Lattice thermal conductivity at 300 K, by material and method

delafossite CuFeO2 (R-3m)
- calculated, r²SCAN+U: 23 W/(m K)
- expt.: 8.6 W/(m K) (thermal conductivity, 301 K)
- expt.: 6 W/(m K) (thermal conductivity, 304 K)

β-FeB
- calculated, r²SCAN: 40 W/(m K)
- expt.: 12 W/(m K) (thermal conductivity, 293 K)

lime (CaO)
- calculated, Boltzmann equation in the hybrid HSE06, by the Boltzmann equation in HSE06: 25.44 W/(m K)
- calculated, PBEsol: 25.86 W/(m K)
- calculated, r²SCAN: 28 W/(m K)
- calculated, PET-OMAD-S (machine-learned potential): 19.82 W/(m K)
- calculated, Slack's formula on r²SCAN's elastic constants: 78.4 W/(m K)
- calculated, Boltzmann equation in r²SCAN+U+rVV10: 31.83 W/(m K)
- calculated, Boltzmann equation in the hybrid HSE06: 25.48 W/(m K)
- calculated, Slack's formula on r²SCAN+rVV10's elastic constants: 80.3 W/(m K)
- expt.: 14 W/(m K) (thermal conductivity, ceramic, pore-free)
- expt.: 13.9 W/(m K) (thermal conductivity, ceramic, pore-free)
- expt.: 30 W/(m K) (thermal conductivity, 300 K)

Bi2S3 (Pnma)
- calculated, Boltzmann equation in r²SCAN+rVV10: 1.38 W/(m K)
- expt.: 2 W/(m K) (thermal conductivity)

cubic BaZrO3
- calculated, Slack's formula on r²SCAN's elastic constants: 36.3 W/(m K)
- expt.: 7.5 W/(m K) (thermal conductivity, 300 K)

orthorhombic LiGaS2
- calculated, Boltzmann equation in the hybrid HSE06, by the Boltzmann equation in HSE06: 12.04 W/(m K)
- calculated, Slack's formula on r²SCAN's elastic constants: 2.5 W/(m K)
- calculated, Boltzmann equation in PBEsol: 9.54 W/(m K)
- calculated, Boltzmann equation in r²SCAN+rVV10: 11.69 W/(m K)
- calculated, r²SCAN: 12 W/(m K)
- calculated, Boltzmann equation in r²SCAN: 11.96 W/(m K)
- expt.: 8.44 W/(m K) (thermal conductivity, along a, 296.5 K, laser flash)
- expt.: 10.06 W/(m K) (thermal conductivity, along c, 296.6 K, laser flash)
- expt.: 9.108 W/(m K) (thermal conductivity, along b, 296.7 K, laser flash)

Zr2O(PO4)2 (Cmce)
- calculated, r²SCAN: 5.5 W/(m K)
- expt.: 4.01 W/(m K) (thermal conductivity, β, ceramic, 298 K, about 96% dense)

zinc-blende GaSb (F-43m)
- calculated, Boltzmann equation in the hybrid HSE06: 39.5 W/(m K)
- calculated, r²SCAN: 38.06 W/(m K)
- calculated, PBEsol: 32.01 W/(m K)
- calculated, PET-OMAD-S (machine-learned potential): 28.18 W/(m K)
- calculated, Boltzmann equation in r²SCAN: 37.89 W/(m K)
- calculated, Boltzmann equation in r²SCAN+rVV10: 37.86 W/(m K)
- calculated, PET-OMAD-S+D3(BJ) (machine-learned potential): 27.87 W/(m K)
- calculated, Boltzmann equation in the hybrid HSE06, by the Boltzmann equation in HSE06: 39.16 W/(m K)
- expt.: 0.35 W/(cm K), or 35 W/(m K) (thermal conductivity, cubic, 298 K)
- expt.: 36 W/(m K) (thermal conductivity, 300 K, handbook value)
- expt.: 32 W/(m K) (thermal conductivity)